Task: estimate the PET-OMat-S (machine-learned potential) result for Mg₂PtSi (P6₃/mmc).
Answer: V/N 17.2 A^3/atom
Experiment gives it a volume of 16.73 Å³/atom (diffraction).

Task: estimate the DFT-LDA result for ordered Si₀.₁₂₅Ge₀.₈₇₅ (Amm2).
Answer: theoretical energy gap between occupied and unoccupied states 0.000 eV

Q: What does GGA-PBE give for ordered Mg₀.₂₅Cd₀.₂₅Zn₀.₅O (P3m1)?
A: The min. optical phonon freq. at Γ (imag. as negative) is 48.30 1/cm.

Task: estimate the GGA-PBE result for TiTaSi2 (Immm).
Answer: ΔEf -0.40 eV per atom

Task: estimate the r²SCAN result for a WVO₄(100) slab (Cmmm) (13.2 Å thick film) (remark: not the ground state).
Answer: net magnetization 0.29 μ_B/atom

Task: estimate the r²SCAN result for a sheet of Zn2PBr (R3m) (3 layers) (remark: doubtful).
Answer: valence band maximum below the vacuum level 4.20 eV

Task: estimate the GGA-PBEsol result for the (111) surface of Co (Fm-3m) (6.0 Å film).
Answer: WF 5.17 eV
As measured, Co (fcc, Fm-3m) has a work function of 5 eV.

Q: What does PBE+D3(BJ) give for HfSnSe2Te2 (Pm)?
A: The V/N is 28.5 A^3/atom.

Q: What does HSE06@PBE give for an α-PbO2-type SnO₂(100) slab (4.8 Å thick film)?
A: The theoretical band gap is 2.78 eV.
Measurements on SnO2 (Pbcn) find a band gap of 3.79 eV (film, (100) face, optical transmittance).

Q: What does GGA-PBEsol give for a CoNiGeSi(010) slab (Pmc2₁) (5.8 Å thick film)?
A: The ⟨dNN⟩ is 2.231 angstrom, the slab thickness between the outermost nuclei is 4.601 angstrom and the minimum interatomic distance is 2.190 angstrom.

Task: estimate the MACE-MPA-0 (machine-learned potential) result for Co₂ZnSn (P4/mmm).
Answer: min. optical phonon freq. at Γ (imag. as negative) 131.2 1/cm

Q: What does GGA-PBEsol give for the point defect Vac_O⁰ (next to 3 Al and 1 Zn) in ordered Mg₀.₅Zn₀.₅Al₂O₄ (F4̄3m) (pure-element reservoirs, 28-atom supercell)?
A: The formation enthalpy is 5.86 eV.

Task: estimate the optB88-vdW result for PdTeSe (P3m1).
Answer: DOS within ~0.4 eV of EF 0.474 states/eV per atom

Q: What does GGA-PBE give for an ordered Hf₀.₅Ti₀.₅Si(010) slab (Pmc2₁) (5.1 Å thick film)?
A: The WF is 3.86 eV.

Q: What does optB88-vdW give for an YScInN₃(010) slab (Imm2) (7.0 Å thick film)?
A: The conduction band minimum below the vacuum level is 2.92 eV.

Q: What does r²SCAN give for ordered CsPbBr₂.₅Cl₀.₅ (I4/mmm) (remark: doubtful: the cell and its end members may not have kept one structure)?
A: The mixing energy relative to CsPbBr₃ and CsPbCl₃ in the Pm3̄m structure is 1.327 meV atom⁻¹.

Q: What does GGA-PBE give for a B1 CsCl(001) slab (3.5 Å thick film)?
A: The valence band maximum below the vacuum level is 5.66 eV.
In experiments on CsCl (Pm-3m), the ionisation energy is 7.71 eV (photoelectric threshold).

Q: What does GGA-PBE give for ordered Li₂Se₀.₂₅S₀.₇₅ (Pm3̄m)?
A: The mean clamped-ion dielectric constant is 3.970, the zero-frequency electronic refractive index (directional average) is 1.992 and the Δn (ne − no) is 0.000.

Q: What does GGA-PBE give for Ti2CN (R-3m)?
A: The unit-cell edge length a is 3.030 angstrom and the lattice parameter c is 14.89 angstrom.

Task: estimate the GGA-PBEsol result for S substituting for N (site 3 of 4) in Zn2GeSiN4 (Pc) (6.25% S).
Answer: theoretical largest Eg near the Fermi energy 2.293 eV and theoretical energy gap between occupied and unoccupied states 0.000 eV

Q: What does LDA (VWN) give for ordered Zr₀.₅Ti₀.₅N (R3̄m)?
A: The DOS within ~0.4 eV of EF is 0.364 states/eV per atom.

Task: estimate the DFT-LDA result for a SrAgAs(112̄0) slab (P6₃/mmc) (6.7 Å thick film).
Answer: WF 4.26 eV

Q: What does PET-OMAD-S (machine-learned potential) give for an YAlInN₃(112̄0) slab (P3m1) (8.1 Å thick film)?
A: The surface energy per unit area is 1.76 J m-2.

Task: estimate the GGA-PBEsol result for the (001) surface of FeB-type TiSi (Pnma) (9.9 Å film).
Answer: surface energy per unit area 2.70 J m-2

Q: What does GGA-PBEsol give for the (010) surface of ZrTiO4 (Pc) (9.9 Å film)?
A: The ⟨dNN⟩ is 1.893 angstrom, the slab thickness between the outermost nuclei is 9.627 angstrom and the minimum interatomic distance is 1.777 angstrom.

Task: estimate the HSE06@PBE result for an alpha-cristobalite SiO₂(001) slab (8.7 Å thick film).
Answer: theoretical band gap 5.49 eV
Experiment gives bulk SiO2 (amorphous, fused silica) a band gap of 8.9 eV.

Task: estimate the GGA-PBEsol result for ordered PbS₀.₅Se₀.₅ (R3̄m).
Answer: unit-cell edge length a 4.241 angstrom, lattice parameter c 20.77 angstrom, density ρ 8.091 g/cm3, ⟨dNN⟩ 2.979 angstrom and minimum interatomic distance 2.960 angstrom

Q: What does GGA-PBEsol give for the (010) surface of HfSnO4 (Cmmm) (3.4 Å film)?
A: The WF is 5.93 eV.

Q: What does GGA-PBE give for a B3 AlSb(110) slab (13.1 Å thick film)?
A: The theoretical lowest direct band-gap energy E_dir is 1.232 eV.
Measurements on bulk AlSb (zincblende, F-43m) find a smallest direct gap of 2.3 eV (0 K, at zone centre).

Q: What does HSEsol give for a GeSi₅(010) slab (Imm2) (H-passivated thin film, t = 11.6 Å)?
A: The valence band maximum below the vacuum level is 5.00 eV.

Q: What does PET-MAD-S 1.6 (machine-learned potential) give for Th₂Al (I4/mcm)?
A: The bulk modulus is 56 GPa.

Q: What does MACE-MPA-0 (machine-learned potential) give for the (110) surface of TiVMnCo (P4mm) (8.2 Å film)?
A: The surface energy per unit area is 2.28 J m-2.